Calculated properties

[PBEsol] Nb6InPb [Pm-3], -3% biaxial strain in the (001) plane: volume = 17.8 Å³ per atom
[MACE-MPA-0 (machine-learned potential)] C4NbTiW2 [Pmm2]: lowest optical phonon at the zone centre (negative if imaginary) = 134.0 cm⁻¹
[LDA (VWN)] AuMnSb [I-4m2]: net magnetic moment = 0.00 μB per atom
[rVV10] hexagonal GeSb4Te7 [P-3m1], under biaxial strain of -2.4% in the (0001) plane: energy relative to the unstrained cell = 8.416 meV/atom, mean in-plane stress, positive in tension = -1.763 GPa
[SevenNet-l3i5 (machine-learned potential)] In2NiSn [P3m1] (remark: without LO-TO splitting): highest zone-center phonon frequency = 197 cm⁻¹
[LDA] AlBN2 [P-6m2]: volume = 11.8 Å³ per atom
[rev-vdW-DF2] Al2CdO6Sn [P-3m1], under biaxial strain of +1.5% in the (0001) plane: theoretical band gap = 0.00 eV
[LAK] cubic O3PbTi [Pm-3m], input space group Pmmm, No. 47 (remark: doubtful: it includes the strain energy of another functional's geometry): energy relative to the Pm-3m structure = -0.01 meV/atom
[PBEsol] Hg5Se4Te [I-4m2], -2% axial strain in the [001] direction: volume = 29.8 Å³ per atom
[PBEsol] Co3GeRuSi3 [R3], under biaxial strain of +1.5% in the (0001) plane: net magnetic moment = 0.11 μB per atom
[LAK] C2Ge4Si5Zr [Pm] (remark: doubtful: it includes the strain energy of another functional's geometry): formation energy = 0.24 eV per atom
[MACE-MPA-0 (machine-learned potential)] AsGa2P [Cm]: volume = 22.2 Å³ per atom
[PET-OMat-S (machine-learned potential)] GdIn [Pm-3m]: volume = 27.5 Å³ per atom [observed: volume = 28.09 Å³/atom (diffraction)]
[LDA] KLiTe [P4/nmm], under biaxial strain of +1% in the (001) plane: theoretical band gap = 2.19 eV
[r2SCAN+D3(BJ)] GeO8SiSn2 [P2/m], under biaxial strain of -2% in the (001) plane: volume = 10.0 Å³ per atom
[SevenNet-l3i5 (machine-learned potential)] Cd7S3Se2Te2 [Imm2], +1% biaxial strain in the (010) plane, other dimensions held: energy relative to the unstrained cell = 1.805 meV/atom, mean in-plane stress, positive in tension = 0.948 GPa